Formula, Space group, System, Theory, Remark, Result, lab value
CsCl-type CsI, Pm-3m, -, GW (G0W0 from PBE), -, computed band gap 5.5 eV, band gap = 6.2 eV
Ge2Sn3SiN8, Pm, -, r²SCAN, -, cell parameter a 8.368 Å; cell length b 3.216 Å; unit cell dimension c 8.435 Å; calculated density 5.397 g/cm3; average nearest-neighbor distance 1.861 Å; angle between the a and c axes of the conventional cell 119.6 degrees, -
SnSi3C4, Cm, -, r²SCAN, doubtful: it includes the strain energy of another functional's geometry, ΔE_f 0.0 eV per atom, -
WAlN2, P3m1, -, PBE, -, lowest optical phonon frequency at Γ (imaginary shown as negative) 173.7 1/cm, -
Al3GaN4, Pm-3m, -, GW (G0W0 from PBEsol), -, computed band gap 3.4 eV, "Al0.75Ga0.25N (alloy, wurtzite, P63mc): band gap = 5.25 eV (film, 300 K, deep-UV photoluminescence)"
TaNbC2, P-6m2, -, LDA, -, lowest optical phonon frequency at Γ (imaginary shown as negative) 210.0 1/cm, -
TiTa2Nb2N5, R-3m, -, PET-OMat-S (machine-learned potential), -, Voigt–Reuss–Hill shear modulus 87.19 GPa; E_Hill 236.9 GPa; elastic stiffness c11 390.2 GPa; elastic stiffness c12 178.7 GPa; elastic stiffness c13 258.0 GPa; elastic stiffness c33 350.0 GPa, -
TiTaSi2, Immm, -, PBE, -, D(E) averaged from about 0.2 eV below to about 0.2 eV above E_F 0.479 states/eV per atom; mean carrier speed at the Fermi energy 5.422 10⁵ m/s, -
Ga2SeS, P63mc, -1.5% biaxial strain in the (0001) plane, r2SCAN+D4, -, electron band mass 0.51 m0, -
ThNiPb, P-62m, -, r2SCAN+rVV10, -, D(E) averaged from about 0.2 eV below to about 0.2 eV above E_F 0.615 states/eV per atom, -
Bi3SbTe6, -, "sheet, +0.5% uniaxial strain along a shortest lattice vector", r²SCAN, -, "energy relative to the unstrained structure 0.078 meV atom⁻¹; in-plane uniaxial stress (+ tensile, − compressive) 0.206 N/m", -
Hf2S, P6_3/mmc, under 8 GPa pressure, PBE, -, cell parameter a 3.311 Å; unit cell dimension c 11.65 Å; calculated density 11.68 g/cm3; average nearest-neighbor distance 2.585 Å; shortest Hf–neighbor distance in the first coordination shell 2.585 Å; first-shell Hf bond distance (max.) 2.585 Å, "Hf2S (P63/mmc) at ambient pressure: density = 11 g/cm³ (x-ray); Hf2S (anti-2Ha-NbS2 type, P63/mmc) at ambient pressure: a = 3.37, c = 11.79 Å"
InScO3, R3m, -, mBJ, doubtful, hole effective mass (harmonic mean over directions) 2.048 m0, -
Sn2ZrS5Se, P3m1, -, LDA, -, hole effective mass (harmonic mean over directions) 0.582 m0, -
TaMoSe2Te2, P-6m2, -, LAK, -, D(E) averaged from about 0.2 eV below to about 0.2 eV above E_F 0.801 states/eV per atom, -
PbTi2SnO6, Fm-3m, -, PBEsol, -, cell parameter a 7.823 Å; calculated density 7.181 g/cm3; average nearest-neighbor distance 2.118 Å, -
TiMo2TaTe8, Pmm2, -, r2SCAN+rVV10, -, ΔE_f -0.4 eV per atom, -
HfNbO4, R-3m, uniaxial strain ∥ [0001]: +2.4%, PBE, -, atomic volume 11 Å³ per atom, -
LaYNb2O8, P2, (100)-plane biaxial strain: +1.5%, r²SCAN, -, ε_⊥ (normal to the (100) plane) -1.145 %, -
PbSiC2, P3m1, -, PBEsol, -, Voigt–Reuss–Hill shear modulus 92.76 GPa; E_Hill 229.2 GPa; elastic stiffness c11 276.9 GPa; elastic stiffness c12 81.55 GPa; elastic stiffness c13 56.31 GPa, -
Ag4ClI3, Cm, under 0.5 GPa pressure, PBEsol, -, cell parameter a 16.33 Å; cell length b 4.501 Å; unit cell dimension c 7.640 Å; calculated density 5.651 g/cm3; average nearest-neighbor distance 2.675 Å; average distance from the Ag site to its 4 nearest neighbors 2.732 Å, -
Ba2Fe2OS2F2, I4/mmm, uniaxial strain ∥ [001]: -2.4%, PBE, -, maximum spin magnetic moment on a single atom 3.494 Bohr magnetons, -
Sc3BN4, Cmc2_1, -, PBE, without LO-TO splitting, ω_max(Γ) 1014 1/cm, -
TiS2, P6_3/mmc, -, LDA, -, atomic volume 18 Å³ per atom, TiS2 (C2/m): volume = 39.12 Å³/atom (diffraction)